Calculated properties

Experimentally, Ga2O3 (C2/m) has a formation enthalpy of -1080 kJ/mol (298 K). β-Ga$_2$O$_3$ (space group C2/m) was studied in PBE (remark: doubtful: it includes the strain energy of another functional's geometry), where its E$_{form}$ equals -1.76 eV per atom.
As measured, Si2N2O (Cmc21) has a formation enthalpy of -1.84 eV/atom (powder, 298.15 K, Knudsen-cell mass spectrometry). sinoite (Si$_2$N$_2$O) was studied in PBE, where its E$_{form}$ equals -1.69 eV per atom.
Within PBEsol, KMgHBr$_2$ (space group Pmmm) is found to have an E$_{form}$ of -1.24 eV per atom.
GeSi$_3$C$_3$Sn (space group P3m1) was studied in PBE, where its E$_{form}$ equals 0.39 eV per atom.
Within PBE+D3(BJ), SbTaC$_2$ (space group P3m1) is found to have an E$_{form}$ of 0.61 eV per atom.
Within PBE, YTe (space group P6$_3$/mmc) is found to have an E$_{form}$ of -1.34 eV per atom.
Within PBE, HfZrN$_2$ (space group P4/mmm) is found to have an E$_{form}$ of -1.72 eV per atom.
Within PBE+U, Li4In3FeO8 (space group C2/m) is found to have an E$_{form}$ of -2.02 eV per atom.
Within PBEsol, AlGaO3 (space group R-3) (remark: doubtful: it includes the strain energy of another functional's geometry) is found to have an E$_{form}$ of -2.49 eV per atom.
Si$_2$GeC (space group P3m1) was studied in LDA, where its E$_{form}$ equals 0.34 eV per atom.
Within MACE-MPA-0 (machine-learned potential), Mg$_2$HfSnO$_6$ (space group I4/m) is found to have an E$_{form}$ of -2.46 eV per atom.
Y$_2$NAs (space group P3m1) was studied in PBEsol, where its E$_{form}$ equals -1.13 eV per atom.
W$_2$PtSi$_3$ (space group Cm) was studied in WC (remark: doubtful: it includes the strain energy of another functional's geometry), where its E$_{form}$ equals -0.17 eV per atom.
When BaTiO3 (P4mm) is measured, the formation enthalpy is -1659.8 kJ/mol (298 K). BaTiO$_3$ (space group P6$_3$/mmc) was studied in rev-vdW-DF2 (remark: doubtful: it includes the strain energy of another functional's geometry), where its E$_{form}$ equals -3.19 eV per atom.
Within PET-OMat-S (machine-learned potential), Mn$_2$PCl (space group P3m1) (remark: not the ground state; doubtful: it relaxed to a cell whose proportions differ from the given one's by over 8%) is found to have an E$_{form}$ of -0.20 eV per atom.
Within PET-OMAD-S (machine-learned potential), HfNbCN (space group P-6m2) is found to have an E$_{form}$ of -1.00 eV per atom.
Tb2PrCo2Ge3 (space group Cmcm) was studied in PBE, where its E$_{form}$ equals -0.66 eV per atom.
Pb$_5$Se$_2$Te$_3$ (space group R-3m) was studied in PBEsol, where its E$_{form}$ equals -0.44 eV per atom.
Nb$_3$AsP$_2$ (space group Cm) was studied in LAK (remark: doubtful: it includes the strain energy of another functional's geometry), where its E$_{form}$ equals -0.86 eV per atom.
HVO2 (space group Cmcm) was studied in PBEsol, where its E$_{form}$ equals -1.85 eV per atom.
Within PET-OMat-S (machine-learned potential), AuSrH3 (space group Pm-3m) is found to have an E$_{form}$ of -0.31 eV per atom.
Within BLYP+D3(BJ), Sr$_6$CGeO$_2$ (space group Imm2) is found to have an E$_{form}$ of -1.51 eV per atom.
LiNiF4 (space group Cmmm) was studied in PBE, where its E$_{form}$ equals -2.06 eV per atom.
Ti$_2$N$_2$O (space group Cmc2$_1$) was studied in LDA (remark: doubtful: it includes the strain energy of another functional's geometry), where its E$_{form}$ equals -2.09 eV per atom.